wurtzite cadmium monosulfide, [1-100] axis strained uniaxially by -1.5% by PET-OMat-S (machine-learned potential) => volume 26 Å³/atom; vs measured: unstrained CdS (P63mc): volume 25.12 Å³/atom (diffraction)
Al2 B1 Ga1 P4 (Pm, no. 6) by PET-OMat-S+D3(BJ) (machine-learned potential) => volume 18 Å³/atom